{"compound": "Zr3Si", "space_group": "I4/mmm, No. 139", "method": "vdW-DF-cx", "formation energy [eV per atom]": -0.36, "measured": "Zr3Si (P42/n): formation enthalpy -52 kcal/mol (single crystal, 298.15 K)"}
{"compound": "BiSbS2F2", "space_group": "Pmn21, No. 31", "method": "rVV10", "computed band gap [eV]": 1.53}
{"compound": "CdCa3O4", "space_group": "Pmmm, No. 47", "method": "vdW-DF2", "remark": "without LO-TO splitting", "highest zone-center phonon [cm⁻¹]": 435}
{"compound": "HfNH", "space_group": "F-43m", "method": "r2SCAN", "bulk modulus [GPa]": 221}
{"compound": "Sb3Se2", "space_group": "I4/mmm, No. 139", "method": "SCAN+rVV10", "formation energy [eV per atom]": 0.18}
{"compound": "SnPb3STe3", "space_group": "R3m, No. 160", "system": "-1% [0001] uniaxial strain", "method": "PBEsol", "remark": "without LO-TO splitting", "highest zone-center phonon [cm⁻¹]": 181}
{"compound": "B2 MgAu", "space_group": "Pm-3m, No. 221", "system": "+2.25% (001) biaxial strain", "method": "MACE-MPA-0 (machine-learned potential)", "volume [Å³ per atom]": 18.3, "measured": "unstrained MgAu (Pm-3m): volume 17.48 Å³/atom (diffraction)"}
{"compound": "SiGe3O8", "space_group": "P-4, No. 81", "system": "under biaxial strain of +2.4% in the (001) plane, other dimensions fixed", "method": "MACE-MPA-0 (machine-learned potential)", "remark": "without LO-TO splitting", "highest zone-center phonon [cm⁻¹]": 991}
{"compound": "Cu4Sc3Y", "space_group": "P4/mmm, No. 123", "system": "same cell size and shape as YSc3Pd4", "method": "r2SCAN", "mean distance to the nearest neighbour [Å]": 2.860, "mean distance from the Cu site to its 14 nearest neighbours [Å]": 3.094}
{"compound": "Zn4Ni2Mn", "space_group": "R-3m, No. 166", "method": "MACE-MPA-0 (machine-learned potential)", "shear modulus (Hill average) [GPa]": 40.76, "Young's modulus (Hill average) [GPa]": 106.5, "elastic constant C11 [GPa]": 207.6, "elastic constant C12 [GPa]": 98.32, "elastic constant C13 [GPa]": 31.72, "elastic constant C33 [GPa]": 130.9}
{"compound": "Ca3SeC3", "space_group": "P-6m2", "method": "SevenNet-l3i5 (machine-learned potential)", "formation energy [eV per atom]": -0.68}
{"compound": "SnSrO3", "space_group": "Cmcm, No. 63", "method": "CHGNet 0.3.0+D3(BJ) (machine-learned potential)", "volume [Å³ per atom]": 13.4, "measured": "SnSrO3 (Pnma): volume 13.13 Å³/atom (diffraction)"}
{"compound": "In2WSbO8", "space_group": "Cmmm, No. 65", "method": "PET-MAD-S 1.6 (machine-learned potential)", "lowest optical phonon at the zone centre (negative if imaginary) [cm⁻¹]": 106.1}
{"compound": "BiCu2Ag", "space_group": "Pmmn, No. 59", "method": "PBEsol", "remark": "without LO-TO splitting", "highest zone-center phonon [cm⁻¹]": 207}
{"compound": "GeSiS2Se2", "space_group": "C2, No. 5", "method": "PBEsol", "electron effective mass [electron masses]": 0.59}
{"compound": "Al3Sc5N8", "space_group": "P4mm, No. 99", "method": "PET-MAD-S 1.6 (machine-learned potential)", "remark": "without LO-TO splitting", "highest zone-center phonon [cm⁻¹]": 798}
{"compound": "GaRb2F5", "space_group": "P4/mmm, No. 123", "method": "HSE06", "remark": "doubtful", "hole mass (harmonic mean over directions) [m_e]": 5.517}
{"compound": "Zr2Co", "space_group": "I4/mcm", "method": "PET-OMat-S (machine-learned potential)", "remark": "without LO-TO splitting", "highest zone-center phonon [cm⁻¹]": 197}
{"compound": "Al3Ge", "space_group": "Pm-3m, No. 221", "method": "LDA", "remark": "without LO-TO splitting", "highest zone-center phonon [cm⁻¹]": 277}
{"compound": "L12 Mn3Ge", "system": "+1% (001) biaxial strain", "method": "LAK", "magnetic moment [μB per atom]": 2.94, "measured": "unstrained Mn3Ge (D0_22, I4/mmm): saturation moment per atom 0.23 μB (298 K, composition Mn3.4Ge)"}
{"compound": "Ba2IrNiO6", "space_group": "Fm-3m", "method": "TPSS", "remark": "doubtful: it includes the strain energy of another functional's geometry", "formation energy [eV per atom]": -1.66}
{"compound": "PbGe3C2", "space_group": "P3m1, No. 156", "system": "at a pressure of 5 GPa", "method": "r2SCAN", "computed band gap [eV]": 0.00}
{"compound": "CuAgCoTi", "space_group": "P4mm, No. 99", "method": "PBEsol", "elastic constant C13 [GPa]": 136.6, "elastic constant C33 [GPa]": 163.2, "elastic constant C44 [GPa]": 69.94, "Drude plasma energy (mean over directions) [eV]": 3.703, "Drude plasma energy (in the basal plane) [eV]": 4.034, "Drude plasma energy (along c) [eV]": 2.932}
{"compound": "Al5Pt4Rh", "space_group": "P4/mmm, No. 123", "method": "r2SCAN", "formation energy [eV per atom]": -1.02}